{"compound": "As4SO7", "space_group": "P-1", "system": "4.5 GPa", "method": "rev-vdW-DF2", "atomic volume [Å³ per atom]": 13.8}
{"compound": "InMgPd8Pt2Ge2", "space_group": "I4/mmm", "method": "SevenNet-l3i5 (machine-learned potential)", "atomic volume [Å³ per atom]": 16.5}
{"compound": "ZnSn2PbS4", "space_group": "P4mm", "method": "PET-MAD-S 1.6 (machine-learned potential)", "atomic volume [Å³ per atom]": 23.7}
{"compound": "RhPt5Ni4", "space_group": "P4/mmm", "method": "MACE-MPA-0 (machine-learned potential)", "atomic volume [Å³ per atom]": 13.7}
{"compound": "TiBaO3", "space_group": "I4/m", "method": "SevenNet-0 (machine-learned potential)", "atomic volume [Å³ per atom]": 15.9, "measured": "TiBaO3 (R3m): volume 12.84 Å³/atom (diffraction)"}
{"compound": "ordered Cd0.75Hg0.25S", "space_group": "Amm2", "method": "mBEEF", "atomic volume [Å³ per atom]": 25.9}
{"compound": "ordered Cd0.8Zn0.2Se0.2Te0.8", "space_group": "I-4m2", "method": "Stillinger-Weber (force field)", "atomic volume [Å³ per atom]": 31.5}
{"compound": "HP1-SiS2", "space_group": "P21/c", "method": "rev-vdW-DF2", "atomic volume [Å³ per atom]": 22.6, "measured": "SiS2 (I-42d): volume 21.34 Å³/atom (diffraction)"}